Calculated properties

Within Boltzmann equation in PET-MAD, on a structure that the potential relaxed and DFT didn't, Cu3ScSe3 (P-31m) (temperature: 300) is found to have a coherence (tunnelling) conductivity normalised to total κL at room temperature (BTE, MLIP force constants) of 18.83 %, a proportion of heat-carrying phonon scattering due to 4-phonon interactions at room temperature (Peierls-Boltzmann equation, machine-learning force field) of 17.7 %, a MFP below which phonons contribute 50% of κ_lat at room temperature (ML potential, BTE) of 25.4 nm, a κph(300 K) along a from Boltzmann transport with a machine-learned force field of 1.16 W/m·K, a BTE-calculated LTC along the b axis at room temperature using a machine-learning force field (MLFF) of 1.16 W/m·K and a c-axis κ_lat at room temperature from Boltzmann transport with a machine-learned force field of 1.60 W/m·K.

Within Boltzmann equation in PET-MAD, on a structure that the potential relaxed and DFT didn't, MgWOF5 (P4/mmm, tetragonal) (temperature: 300) is found to have a coherence (tunnelling) conductivity normalised to total κL at room temperature (BTE, MLIP force constants) of 5.59 %, a proportion of heat-carrying phonon scattering due to 4-phonon interactions at room temperature (Peierls-Boltzmann equation, machine-learning force field) of 17.1 %, a MFP below which phonons contribute 50% of κ_lat at room temperature (ML potential, BTE) of 8.3 nm, a κph(300 K) along a from Boltzmann transport with a machine-learned force field of 4.14 W/m·K, a BTE-calculated LTC along the b axis at room temperature using a machine-learning force field (MLFF) of 4.14 W/m·K and a c-axis κ_lat at room temperature from Boltzmann transport with a machine-learned force field of 11.02 W/m·K.

NaTaTeSe (P63mc, hexagonal) (temperature: 300) was studied in Boltzmann equation in PET-MAD, on a structure that the potential relaxed and DFT didn't, where its coherence (tunnelling) conductivity normalised to total κL at room temperature (BTE, MLIP force constants) equals 2.25 %, its proportion of heat-carrying phonon scattering due to 4-phonon interactions at room temperature (Peierls-Boltzmann equation, machine-learning force field) equals 9.9 %, its MFP below which phonons contribute 50% of κ_lat at room temperature (ML potential, BTE) equals 21.6 nm, its κph(300 K) along a from Boltzmann transport with a machine-learned force field equals 6.32 W/m·K, its BTE-calculated LTC along the b axis at room temperature using a machine-learning force field (MLFF) equals 6.32 W/m·K and its c-axis κ_lat at room temperature from Boltzmann transport with a machine-learned force field equals 1.69 W/m·K.

MgAl2C2 (P-3m1, trigonal) (temperature: 300) was studied in Boltzmann equation in PET-MAD, on a structure that the potential relaxed and DFT didn't, where its coherence (tunnelling) conductivity normalised to total κL at room temperature (BTE, MLIP force constants) equals 1.92 %, its proportion of heat-carrying phonon scattering due to 4-phonon interactions at room temperature (Peierls-Boltzmann equation, machine-learning force field) equals 7.7 %, its MFP below which phonons contribute 50% of κ_lat at room temperature (ML potential, BTE) equals 30.4 nm, its κph(300 K) along a from Boltzmann transport with a machine-learned force field equals 22.37 W/m·K, its BTE-calculated LTC along the b axis at room temperature using a machine-learning force field (MLFF) equals 22.37 W/m·K and its c-axis κ_lat at room temperature from Boltzmann transport with a machine-learned force field equals 16.78 W/m·K.

FeSn2SbO8 (Immm) (temperature: 300) was studied in Boltzmann equation in PET-OMat, on a structure that the potential relaxed and DFT didn't, where its coherence (tunnelling) conductivity normalised to total κL at room temperature (BTE, MLIP force constants) equals 1.59 %, its proportion of heat-carrying phonon scattering due to 4-phonon interactions at room temperature (Peierls-Boltzmann equation, machine-learning force field) equals 3.4 %, its MFP below which phonons contribute 50% of κ_lat at room temperature (ML potential, BTE) equals 65.4 nm, its κph(300 K) along a from Boltzmann transport with a machine-learned force field equals 21.20 W/m·K, its BTE-calculated LTC along the b axis at room temperature using a machine-learning force field (MLFF) equals 20.03 W/m·K and its c-axis κ_lat at room temperature from Boltzmann transport with a machine-learned force field equals 28.91 W/m·K.

yttrium disilicate (P21/c, monoclinic) (temperature: 300) was studied in Boltzmann equation in PET-MAD, on a structure that the potential relaxed and DFT didn't, where its coherence (tunnelling) conductivity normalised to total κL at room temperature (BTE, MLIP force constants) equals 6.13 %, its proportion of heat-carrying phonon scattering due to 4-phonon interactions at room temperature (Peierls-Boltzmann equation, machine-learning force field) equals 9.3 %, its MFP below which phonons contribute 50% of κ_lat at room temperature (ML potential, BTE) equals 32.9 nm, its κph(300 K) along a from Boltzmann transport with a machine-learned force field equals 6.45 W/m·K, its BTE-calculated LTC along the b axis at room temperature using a machine-learning force field (MLFF) equals 5.51 W/m·K and its c-axis κ_lat at room temperature from Boltzmann transport with a machine-learned force field equals 5.91 W/m·K. As measured, Y2Si2O7 (C2/m) has a thermal conductivity of 6.3 W/(m K) (polycrystal, 295 K, steady-state thermoreflectance).

Rb3CuO2 (P21/c, monoclinic) (temperature: 300) was studied in Boltzmann equation in PET-MAD, on a structure that the potential relaxed and DFT didn't, where its coherence (tunnelling) conductivity normalised to total κL at room temperature (BTE, MLIP force constants) equals 37.00 %, its proportion of heat-carrying phonon scattering due to 4-phonon interactions at room temperature (Peierls-Boltzmann equation, machine-learning force field) equals 17.0 %, its MFP below which phonons contribute 50% of κ_lat at room temperature (ML potential, BTE) equals 9.5 nm, its κph(300 K) along a from Boltzmann transport with a machine-learned force field equals 0.73 W/m·K, its BTE-calculated LTC along the b axis at room temperature using a machine-learning force field (MLFF) equals 0.73 W/m·K and its c-axis κ_lat at room temperature from Boltzmann transport with a machine-learned force field equals 0.74 W/m·K.

Within Boltzmann equation in PET-MAD, on a structure that the potential relaxed and DFT didn't, ZnInAl2As3Se (Cm, monoclinic) (temperature: 300) is found to have a coherence (tunnelling) conductivity normalised to total κL at room temperature (BTE, MLIP force constants) of 0.54 %, a proportion of heat-carrying phonon scattering due to 4-phonon interactions at room temperature (Peierls-Boltzmann equation, machine-learning force field) of 9.7 %, a MFP below which phonons contribute 50% of κ_lat at room temperature (ML potential, BTE) of 152.3 nm, a κph(300 K) along a from Boltzmann transport with a machine-learned force field of 12.20 W/m·K, a BTE-calculated LTC along the b axis at room temperature using a machine-learning force field (MLFF) of 13.27 W/m·K and a c-axis κ_lat at room temperature from Boltzmann transport with a machine-learned force field of 11.44 W/m·K.

CuCd2GaS4 (I-42m, tetragonal) (temperature: 300) was studied in Boltzmann equation in PET-MAD, on a structure that the potential relaxed and DFT didn't, where its coherence (tunnelling) conductivity normalised to total κL at room temperature (BTE, MLIP force constants) equals 2.56 %, its proportion of heat-carrying phonon scattering due to 4-phonon interactions at room temperature (Peierls-Boltzmann equation, machine-learning force field) equals 19.2 %, its MFP below which phonons contribute 50% of κ_lat at room temperature (ML potential, BTE) equals 94.3 nm, its κph(300 K) along a from Boltzmann transport with a machine-learned force field equals 4.79 W/m·K, its BTE-calculated LTC along the b axis at room temperature using a machine-learning force field (MLFF) equals 4.79 W/m·K and its c-axis κ_lat at room temperature from Boltzmann transport with a machine-learned force field equals 4.85 W/m·K.

Within Boltzmann equation in PET-MAD, on a structure that the potential relaxed and DFT didn't, Rb3Zn7TlSn6Sb10 (R3c, rhombohedral) (temperature: 300) is found to have a coherence (tunnelling) conductivity normalised to total κL at room temperature (BTE, MLIP force constants) of 43.00 %, a proportion of heat-carrying phonon scattering due to 4-phonon interactions at room temperature (Peierls-Boltzmann equation, machine-learning force field) of 14.0 %, a MFP below which phonons contribute 50% of κ_lat at room temperature (ML potential, BTE) of 5.5 nm, a κph(300 K) along a from Boltzmann transport with a machine-learned force field of 0.33 W/m·K, a BTE-calculated LTC along the b axis at room temperature using a machine-learning force field (MLFF) of 0.33 W/m·K and a c-axis κ_lat at room temperature from Boltzmann transport with a machine-learned force field of 0.31 W/m·K.

Within Boltzmann equation in PET-MAD, on a structure that the potential relaxed and DFT didn't, Li6NbS4I3 (R3, rhombohedral) (temperature: 300) is found to have a coherence (tunnelling) conductivity normalised to total κL at room temperature (BTE, MLIP force constants) of 7.76 %, a proportion of heat-carrying phonon scattering due to 4-phonon interactions at room temperature (Peierls-Boltzmann equation, machine-learning force field) of 17.0 %, a MFP below which phonons contribute 50% of κ_lat at room temperature (ML potential, BTE) of 34.7 nm, a κph(300 K) along a from Boltzmann transport with a machine-learned force field of 1.71 W/m·K, a BTE-calculated LTC along the b axis at room temperature using a machine-learning force field (MLFF) of 1.71 W/m·K and a c-axis κ_lat at room temperature from Boltzmann transport with a machine-learned force field of 1.63 W/m·K.

Within Boltzmann equation in PET-MAD, on a structure that the potential relaxed and DFT didn't, NaCu3TiSe4 (P-43m, cubic) (temperature: 300) is found to have a coherence (tunnelling) conductivity normalised to total κL at room temperature (BTE, MLIP force constants) of 8.76 %, a proportion of heat-carrying phonon scattering due to 4-phonon interactions at room temperature (Peierls-Boltzmann equation, machine-learning force field) of 14.2 %, a MFP below which phonons contribute 50% of κ_lat at room temperature (ML potential, BTE) of 14.6 nm, a κph(300 K) along a from Boltzmann transport with a machine-learned force field of 1.77 W/m·K, a BTE-calculated LTC along the b axis at room temperature using a machine-learning force field (MLFF) of 1.77 W/m·K and a c-axis κ_lat at room temperature from Boltzmann transport with a machine-learned force field of 1.77 W/m·K.

ZnWS4 (I-4, tetragonal) (temperature: 300) was studied in Boltzmann equation in PET-MAD, on a structure that the potential relaxed and DFT didn't, where its coherence (tunnelling) conductivity normalised to total κL at room temperature (BTE, MLIP force constants) equals 3.84 %, its proportion of heat-carrying phonon scattering due to 4-phonon interactions at room temperature (Peierls-Boltzmann equation, machine-learning force field) equals 29.3 %, its MFP below which phonons contribute 50% of κ_lat at room temperature (ML potential, BTE) equals 21.3 nm, its κph(300 K) along a from Boltzmann transport with a machine-learned force field equals 1.60 W/m·K, its BTE-calculated LTC along the b axis at room temperature using a machine-learning force field (MLFF) equals 1.60 W/m·K and its c-axis κ_lat at room temperature from Boltzmann transport with a machine-learned force field equals 2.21 W/m·K.

AgCuO2 (Pmna) (temperature: 300) was studied in Boltzmann equation in PET-OMat, on a structure that the potential relaxed and DFT didn't, where its coherence (tunnelling) conductivity normalised to total κL at room temperature (BTE, MLIP force constants) equals 3.15 %, its proportion of heat-carrying phonon scattering due to 4-phonon interactions at room temperature (Peierls-Boltzmann equation, machine-learning force field) equals 7.9 %, its MFP below which phonons contribute 50% of κ_lat at room temperature (ML potential, BTE) equals 20.1 nm, its κph(300 K) along a from Boltzmann transport with a machine-learned force field equals 8.52 W/m·K, its BTE-calculated LTC along the b axis at room temperature using a machine-learning force field (MLFF) equals 8.96 W/m·K and its c-axis κ_lat at room temperature from Boltzmann transport with a machine-learned force field equals 8.13 W/m·K.

Within Boltzmann equation in PET-MAD, on a structure that the potential relaxed and DFT didn't, MgTiSb2O8 (P2) (temperature: 300, grain: 20) is found to have a coherence (tunnelling) conductivity normalised to total κL at room temperature (BTE, MLIP force constants) of 2.66 %, a proportion of heat-carrying phonon scattering due to 4-phonon interactions at room temperature (Peierls-Boltzmann equation, machine-learning force field) of 2.3 %, a MFP below which phonons contribute 50% of κ_lat at room temperature (ML potential, BTE) of 60.2 nm, a κph(300 K) along a from Boltzmann transport with a machine-learned force field of 11.60 W/m·K, a BTE-calculated LTC along the b axis at room temperature using a machine-learning force field (MLFF) of 10.44 W/m·K and a c-axis κ_lat at room temperature from Boltzmann transport with a machine-learned force field of 13.60 W/m·K.

lithium vanadyl silicate (P4/nmm, tetragonal) (temperature: 300) was studied in Boltzmann equation in PET-MAD, on a structure that the potential relaxed and DFT didn't, where its coherence (tunnelling) conductivity normalised to total κL at room temperature (BTE, MLIP force constants) equals 17.86 %, its proportion of heat-carrying phonon scattering due to 4-phonon interactions at room temperature (Peierls-Boltzmann equation, machine-learning force field) equals 23.8 %, its MFP below which phonons contribute 50% of κ_lat at room temperature (ML potential, BTE) equals 9.1 nm, its κph(300 K) along a from Boltzmann transport with a machine-learned force field equals 3.94 W/m·K, its BTE-calculated LTC along the b axis at room temperature using a machine-learning force field (MLFF) equals 3.94 W/m·K and its c-axis κ_lat at room temperature from Boltzmann transport with a machine-learned force field equals 2.53 W/m·K.

HgBe5I12 (C2, monoclinic) (temperature: 300) was studied in Boltzmann equation in PET-MAD, on a structure that the potential relaxed and DFT didn't, where its coherence (tunnelling) conductivity normalised to total κL at room temperature (BTE, MLIP force constants) equals 35.00 %, its proportion of heat-carrying phonon scattering due to 4-phonon interactions at room temperature (Peierls-Boltzmann equation, machine-learning force field) equals 21.0 %, its MFP below which phonons contribute 50% of κ_lat at room temperature (ML potential, BTE) equals 8.7 nm, its κph(300 K) along a from Boltzmann transport with a machine-learned force field equals 0.40 W/m·K, its BTE-calculated LTC along the b axis at room temperature using a machine-learning force field (MLFF) equals 0.17 W/m·K and its c-axis κ_lat at room temperature from Boltzmann transport with a machine-learned force field equals 0.27 W/m·K.

Within Boltzmann equation in PET-MAD, on a structure that the potential relaxed and DFT didn't, Lu2O2(O2) (C2/m, monoclinic) (temperature: 300) is found to have a coherence (tunnelling) conductivity normalised to total κL at room temperature (BTE, MLIP force constants) of 1.15 %, a proportion of heat-carrying phonon scattering due to 4-phonon interactions at room temperature (Peierls-Boltzmann equation, machine-learning force field) of 3.7 %, a MFP below which phonons contribute 50% of κ_lat at room temperature (ML potential, BTE) of 43.9 nm, a κph(300 K) along a from Boltzmann transport with a machine-learned force field of 17.02 W/m·K, a BTE-calculated LTC along the b axis at room temperature using a machine-learning force field (MLFF) of 17.44 W/m·K and a c-axis κ_lat at room temperature from Boltzmann transport with a machine-learned force field of 13.32 W/m·K.

NaIn4P3TeS (Imm2, orthorhombic) (temperature: 300) was studied in Boltzmann equation in PET-MAD, on a structure that the potential relaxed and DFT didn't, where its coherence (tunnelling) conductivity normalised to total κL at room temperature (BTE, MLIP force constants) equals 0.77 %, its proportion of heat-carrying phonon scattering due to 4-phonon interactions at room temperature (Peierls-Boltzmann equation, machine-learning force field) equals 17.7 %, its MFP below which phonons contribute 50% of κ_lat at room temperature (ML potential, BTE) equals 46.9 nm, its κph(300 K) along a from Boltzmann transport with a machine-learned force field equals 9.11 W/m·K, its BTE-calculated LTC along the b axis at room temperature using a machine-learning force field (MLFF) equals 10.00 W/m·K and its c-axis κ_lat at room temperature from Boltzmann transport with a machine-learned force field equals 1.59 W/m·K.

Within Boltzmann equation in PET-MAD, on a structure that the potential relaxed and DFT didn't, magnesium antimonide (Cmmm, orthorhombic) (temperature: 300) is found to have a coherence (tunnelling) conductivity normalised to total κL at room temperature (BTE, MLIP force constants) of 2.83 %, a proportion of heat-carrying phonon scattering due to 4-phonon interactions at room temperature (Peierls-Boltzmann equation, machine-learning force field) of 7.6 %, a MFP below which phonons contribute 50% of κ_lat at room temperature (ML potential, BTE) of 64.3 nm, a κph(300 K) along a from Boltzmann transport with a machine-learned force field of 3.02 W/m·K, a BTE-calculated LTC along the b axis at room temperature using a machine-learning force field (MLFF) of 3.09 W/m·K and a c-axis κ_lat at room temperature from Boltzmann transport with a machine-learned force field of 5.54 W/m·K. When Mg3Sb2 (P-3m1) is measured, the thermal conductivity is 1.55 W/(m K) (single crystal, in the basal plane, steady state below 300 K) and the thermal conductivity is 2.08 W/(m K) (295 K).

NiPdO2 (Pmmm) (temperature: 300) was studied in Boltzmann equation in PET-MAD, on a structure that the potential relaxed and DFT didn't, where its coherence (tunnelling) conductivity normalised to total κL at room temperature (BTE, MLIP force constants) equals 0.05 %, its proportion of heat-carrying phonon scattering due to 4-phonon interactions at room temperature (Peierls-Boltzmann equation, machine-learning force field) equals 5.3 %, its MFP below which phonons contribute 50% of κ_lat at room temperature (ML potential, BTE) equals 175.4 nm, its κph(300 K) along a from Boltzmann transport with a machine-learned force field equals 127.72 W/m·K, its BTE-calculated LTC along the b axis at room temperature using a machine-learning force field (MLFF) equals 98.68 W/m·K and its c-axis κ_lat at room temperature from Boltzmann transport with a machine-learned force field equals 98.88 W/m·K.

Ga4SnTe9 (P4, tetragonal) (temperature: 300) was studied in Boltzmann equation in PET-MAD, on a structure that the potential relaxed and DFT didn't, where its coherence (tunnelling) conductivity normalised to total κL at room temperature (BTE, MLIP force constants) equals 4.40 %, its proportion of heat-carrying phonon scattering due to 4-phonon interactions at room temperature (Peierls-Boltzmann equation, machine-learning force field) equals 8.8 %, its MFP below which phonons contribute 50% of κ_lat at room temperature (ML potential, BTE) equals 43.4 nm, its κph(300 K) along a from Boltzmann transport with a machine-learned force field equals 1.32 W/m·K, its BTE-calculated LTC along the b axis at room temperature using a machine-learning force field (MLFF) equals 1.32 W/m·K and its c-axis κ_lat at room temperature from Boltzmann transport with a machine-learned force field equals 2.21 W/m·K.

TlCu2TaTe4 (C2, monoclinic) (temperature: 300) was studied in Boltzmann equation in PET-MAD, on a structure that the potential relaxed and DFT didn't, where its coherence (tunnelling) conductivity normalised to total κL at room temperature (BTE, MLIP force constants) equals 39.55 %, its proportion of heat-carrying phonon scattering due to 4-phonon interactions at room temperature (Peierls-Boltzmann equation, machine-learning force field) equals 20.1 %, its MFP below which phonons contribute 50% of κ_lat at room temperature (ML potential, BTE) equals 2.0 nm, its κph(300 K) along a from Boltzmann transport with a machine-learned force field equals 0.12 W/m·K, its BTE-calculated LTC along the b axis at room temperature using a machine-learning force field (MLFF) equals 0.31 W/m·K and its c-axis κ_lat at room temperature from Boltzmann transport with a machine-learned force field equals 0.18 W/m·K.

TiVO4 (C2/m, monoclinic) (temperature: 300) was studied in Boltzmann equation in PET-OMat, on a structure that the potential relaxed and DFT didn't, where its coherence (tunnelling) conductivity normalised to total κL at room temperature (BTE, MLIP force constants) equals 14.89 %, its proportion of heat-carrying phonon scattering due to 4-phonon interactions at room temperature (Peierls-Boltzmann equation, machine-learning force field) equals 10.1 %, its MFP below which phonons contribute 50% of κ_lat at room temperature (ML potential, BTE) equals 20.3 nm, its κph(300 K) along a from Boltzmann transport with a machine-learned force field equals 2.81 W/m·K, its BTE-calculated LTC along the b axis at room temperature using a machine-learning force field (MLFF) equals 6.56 W/m·K and its c-axis κ_lat at room temperature from Boltzmann transport with a machine-learned force field equals 2.60 W/m·K.